## baddeleyite-type titanium dioxide
DFT (PBE) results
V/N: 10 Å3/atom
experimental value: volume = 8.68 Å³/atom (diffraction)

## cubic ordered InSb$_{0.25}$P$_{0.75}$ (space group P$\bar{4}$3m)
GFN1-xTB (tight binding) results
V/N: 28 Å3/atom

## alpha-zirconium (space group P6$_3$/mmc)
DFT (PBE) results
V/N: 23 Å3/atom
experimental value: volume = 23.28 Å³/atom (diffraction)

## cubic ordered Al$_{0.25}$Ga$_{0.75}$P (space group P$\bar{4}$3m)
CHGNet 0.3.0 (machine-learned potential) results
V/N: 21 Å3/atom

## hcp Ag (space group P63/mmc)
PET-OMat-S (machine-learned potential) results
V/N: 18 Å3/atom
experimental value: volume = 17.81 Å³/atom (diffraction)

## germanium
DFT (PBEsol) results
V/N: 23 Å3/atom
experimental value: volume = 22.64 Å³/atom (298 K, diffraction)

## LiFeP (space group P4/nmm)
DFT (PBE) results
V/N: 13 Å3/atom

## SnGe (space group P63mc)
DFT (PBEsol) results
V/N: 29 Å3/atom

## tetragonal HfO$_6$SnSr$_2$ (space group I4/m)
r2SCAN+D3(BJ) results
V/N: 13 Å3/atom

## monoclinic Co$_3$FeNi$_3$Pt (space group C2/m)
EAM (force field) results
V/N: 11 Å3/atom

## cubic BiNb$_3$ (space group Pm$\bar{3}$n)
rSCAN results
V/N: 19 Å3/atom

## rhombohedral CdMg$_3$O$_8$Zn$_4$ (space group R$\bar{3}$m)
DFT (PBEsol) results
V/N: 10 Å3/atom